* Ba3GeSe4 in No. 123, in the Pb3GeSe4 lattice: DFT-PBEsol calculated Eg^dir 1.027 eV
* lead zirconate titanate 50/50 in No. 99, biaxially strained by -3% in the (100) plane, cell otherwise fixed: rev-vdW-DF2 calculated Eg^dir 2.614 eV
* arsenous iodide in No. 148: PBE0 calculated Eg^dir 3.572 eV
* YSc2GaN4 in I4/mmm: DFT-PBEsol calculated Eg^dir 0.434 eV
* Hf2ZrS6 in No. 12: HSE06@PBE calculated Eg^dir 1.921 eV
* GeSi3O8 in Cmmm: HSEsol calculated Eg^dir 5.752 eV
* hexagonal Ge2Sb2Te5 in P-3m1, -1% uniaxial strain along [1-100]: PBE0@PBE calculated Eg^dir 0.992 eV [experiment: unstrained Ge2Sb2Te5 (hexagonal, P-3m1): optical gap = 0.5 eV]
* HfSnO4 in No. 65: PW91 calculated Eg^dir 1.768 eV
* tungsten(IV) telluride in No. 160: MS2 calculated Eg^dir 1.120 eV
* BeZnSe2 in P3m1: HSE06@PBE calculated Eg^dir 3.134 eV
* Ga3AlN4 in No. 156, +1% biaxial strain parallel to (0001): GW (G₀W₀@PBE) calculated Eg^dir 3.463 eV [experiment: Ga3AlN4 (alloy, P63mc): band gap = 3.95 eV (film, 106 nm, 300 K, spectroscopic ellipsometry)]
* HfZr3O8 in No. 121: DFT-HSE06 calculated Eg^dir 5.841 eV
* aluminum orthotantalate in No. 8, in the VTaO4 lattice: HSE03 calculated Eg^dir 4.582 eV
* rubidium hydride in No. 225, in the CsH lattice: GW (G₀W₀@PBE) calculated Eg^dir 5.292 eV [experiment: unstrained RbH (Fm-3m): optical gap = 4.91 eV (at an unstated temperature, by optical transmission)]
* KScTi2O6 in No. 121: DFT-PBE calculated Eg^dir 2.102 eV
* tin(II) oxide, 2D sheet, +1.6% in-plane uniaxial strain perpendicular to the shortest lattice vector: DFT-PBEsol calculated Eg^dir 3.248 eV